First-principles data

Al<sub>4</sub>As<sub>3</sub>GaN<sub>2</sub> [I-4m2], under 12 GPa by DFT-HSE06 → theoretical energy gap 0.2 eV
C<sub>2</sub>SiTi<sub>3</sub> MAX phase, (10-10) in-plane biaxial strain of +2% by DFT-HSE06 → theoretical energy gap 0.0 eV [measured: unstrained C2SiTi3 (P63/mmc): band gap = 0 eV (a metal, no gap)]
Se<sub>2</sub>Zr [P6<sub>3</sub>mc] by r2SCAN+D3(BJ) → theoretical energy gap 0.8 eV [measured: Se2Zr (P-3m1): band gap = 1.18 eV]
Hf2CN4 [P-3m1] by GLLB-SC → theoretical energy gap 4.2 eV
Hf<sub>3</sub>N<sub>4</sub>Zr<sub>2</sub> [C2/m], under 5 GPa by DFT-r2SCAN → theoretical energy gap 0.0 eV
SiSn [P-3m1], +2% uniaxial strain along [11-20] by PBE0 (remark: doubtful) → theoretical energy gap 1.3 eV
Cu<sub>3</sub>Zr<sub>4</sub> [I4/mmm] by DFT-r2SCAN → theoretical energy gap 0.0 eV
Au<sub>2</sub>CaGeS<sub>2</sub>Se<sub>2</sub> [P2<sub>1</sub>2<sub>1</sub>2] by DFT-HSE06 → theoretical energy gap 2.0 eV